DFT results

Sc3Be3Al2B [#189]; PBE; volume: 14.8 Å³/atom
orthorhombic LaTaO4; PBEsol; volume: 13.5 Å³/atom; vs expt.: volume 13.63 Å³/atom (diffraction)